Simulation summary

PBEsol run on AcMg2Al2 in I4/mmm finished: volume = 24.9 Å³ per atom
HSE06 run on CsTlCu2Ge2Se6 in P4cc finished: volume = 30.0 Å³ per atom
r²SCAN run on Pd2AgHg in I4/mmm finished: volume = 16.8 Å³ per atom
r2SCAN+rVV10 run on Na5Ca2N in R-3m finished: volume = 31.1 Å³ per atom
r²SCAN run on BaZnOS in P6_3mc finished: volume = 21.5 Å³ per atom [lab value: BaZnOS (Cmcm): volume 19.47 Å³/atom (240 K, diffraction)]
HSE06 run on LuN in Fm-3m finished: volume = 13.4 Å³ per atom [lab value: volume 13.53 Å³/atom (diffraction)]
r²SCAN run on Cu3Be2Zn in P4/mmm finished: volume = 10.5 Å³ per atom
r2SCAN+rVV10 run on SrNd2Te4 in P2/m finished: volume = 38.4 Å³ per atom
r²SCAN run on CdZn7Se8 in F-43m finished: volume = 23.5 Å³ per atom
revTPSS run on AgGa4Al4 in I4/mmm finished: volume = 16.5 Å³ per atom
r²SCAN run on RaRuO4 in Pnma finished: volume = 17.4 Å³ per atom
r²SCAN run on CsSr2LaNi8P8 in P4mm finished: volume = 17.7 Å³ per atom
r²SCAN run on Mn3Sn in Cmcm finished: volume = 16.6 Å³ per atom [lab value: Mn3Sn (P63/mmc): volume 15.77 Å³/atom (diffraction)]
r2SCANh run on MgIn2GeN4 in Pc finished: volume = 13.4 Å³ per atom
r2SCAN+rVV10 run on KAl3SnP4 in R3m finished: volume = 23.0 Å³ per atom
r2SCAN+rVV10 run on K2BaMo2O8 in R-3m finished: volume = 16.6 Å³ per atom
r2SCAN+U run on NaFePO4 in P2_1/c finished: volume = 14.2 Å³ per atom [lab value: NaFePO4 (Pnma): volume 11.12 Å³/atom (diffraction)]
r²SCAN run on rhombohedral NdAl3(BO3)4 finished: volume = 9.2 Å³ per atom
r²SCAN run on BaHfSe3 in Pbca finished: volume = 29.0 Å³ per atom
r2SCAN+rVV10 run on PbPdO2 in Pccm finished: volume = 15.1 Å³ per atom [lab value: PbPdO2 (Imma): volume 15.05 Å³/atom (diffraction)]
r2SCAN+rVV10 run on MgTe8 in C2 finished: volume = 33.0 Å³ per atom
r²SCAN run on Ca2ScNbO6 in R3 finished: volume = 12.5 Å³ per atom
r²SCAN run on FeBe4Si in F-43m finished: volume = 8.2 Å³ per atom
r2SCAN+rVV10 run on LaIn5I8 in I-4 finished: volume = 38.2 Å³ per atom